DFT results

PBEsol gives SnGeSi₂O₈ [Pm, monoclinic] (+2% biaxial strain parallel to (001)) a unit-cell parameter a of 4.450 Å, a b of 2.928 Å, a unit-cell parameter c of 8.708 Å, a theoretical density of 5.497 g cm⁻³, a nearest-neighbor distance averaged over all atoms of 1.840 Å and a shortest bond length from O to its first coordination sphere of 1.775 Å.
PBEsol predicts that the Rh-Co compound RhCo₃ [P-6m2, hexagonal] has a unit-cell parameter a of 2.550 Å, a unit-cell parameter c of 8.029 Å, a theoretical density of 10.27 g cm⁻³, a nearest-neighbor distance averaged over all atoms of 2.455 Å, a shortest bond length from Rh to its first coordination sphere of 2.550 Å and a maximum distance from Rh to its first-shell neighbors of 2.557 Å.
rev-vdW-DF2 predicts that Sc₂GeSb₂Se₇ [P-3m1, trigonal] (+0.75% biaxial strain parallel to (0001)) has a unit-cell parameter a of 3.984 Å, a unit-cell parameter c of 22.29 Å, a theoretical density of 5.197 g cm⁻³, a nearest-neighbor distance averaged over all atoms of 2.768 Å, a shortest bond length from Sc to its first coordination sphere of 2.632 Å and a maximum distance from Sc to its first-shell neighbors of 2.889 Å.
PBE+U predicts that Sr2VRuO6 [P-1] has a unit-cell parameter a of 5.551 Å, a b of 5.551 Å and a unit-cell parameter c of 5.560 Å.
PBEsol predicts that CuAu-I AlGaAs₂ has a unit-cell parameter a of 4.013 Å, a unit-cell parameter c of 5.663 Å, a theoretical density of 4.489 g cm⁻³ and a nearest-neighbor distance averaged over all atoms of 2.455 Å.
LDA gives the Ru-Pd-Zn compound RuPdZn₂ [Pmm2, orthorhombic] (-0.5% biaxial strain parallel to (010)) a unit-cell parameter a of 2.641 Å, a b of 4.156 Å, a unit-cell parameter c of 4.844 Å, a theoretical density of 10.57 g cm⁻³, a nearest-neighbor distance averaged over all atoms of 2.596 Å and a shortest bond length from Pd to its first coordination sphere of 2.607 Å.
PBEsol predicts that a two-dimensional crystal of NbO₂ (niobium oxide) has a unit-cell parameter a of 2.946 Å, a nearest-neighbor distance averaged over all atoms of 2.064 Å, a thickness between the outermost atoms of 2.339 Å, a shortest bond length from O to its first coordination sphere of 2.064 Å and a maximum distance from O to its first-shell neighbors of 2.064 Å.
LDA predicts that SrFeO₂ (strontium iron oxide) [P4/mmm, tetragonal] (spin-unpolarized) has a unit-cell parameter a of 3.677 Å, a unit-cell parameter c of 3.582 Å, a theoretical density of 6.015 g cm⁻³ and a nearest-neighbor distance averaged over all atoms of 2.021 Å. Measurements on SrFeO2 (P4/mmm) find a = 3.991, c = 3.475 Å (diffraction).